Computed values

YScN₂ (P4/mmm, no. 123) / DFT (PBE) (remark: doubtful: the gap is so narrow that the bands may be crossed or inverted) / calculated smallest direct gap 0.025 eV
Mg₂ScPO₂ (I4/mmm, no. 139), at p = 4 GPa / DFT (PBEsol) / volume 13.0 Å³ per atom
Li₂ZnTiH₈ (P1̄, no. 2), -3% [001] uniaxial strain / DFT (PBE) (remark: doubtful) / mean electron mass 1.59 electron masses
ZnSiN₂ (P3m1, no. 156) / PBE+D3 / hole mass (harmonic mean over directions) 0.601 m_e
β-Si₃N₄, +1.2% [11̄00] uniaxial strain / HSE06@PBE / calculated band gap 5.84 eV [measured: unstrained Si3N4 (amorphous): band gap = 5.0 eV (298 K)]
cubic perovskite CsCdF3 (Pm-3m) / DFT (PBEsol) / volume 17.7 Å³ per atom
Li2TaNbO6 (R3), +0.75% biaxial strain in the (0001) plane / GLLB-SC / calculated band gap 6.69 eV
quaternary Heusler CrFeCoGa / DFT-LDA (remark: doubtful: the cells may be in different spin or electronic states, so their differences needn't come from the stated change) / net moment 0.44 μB per atom [measured: saturation moment per atom = 0.5175 μB (cubic quaternary Heusler, LiMgPdSn type, 8 K, magnetisation isotherm)]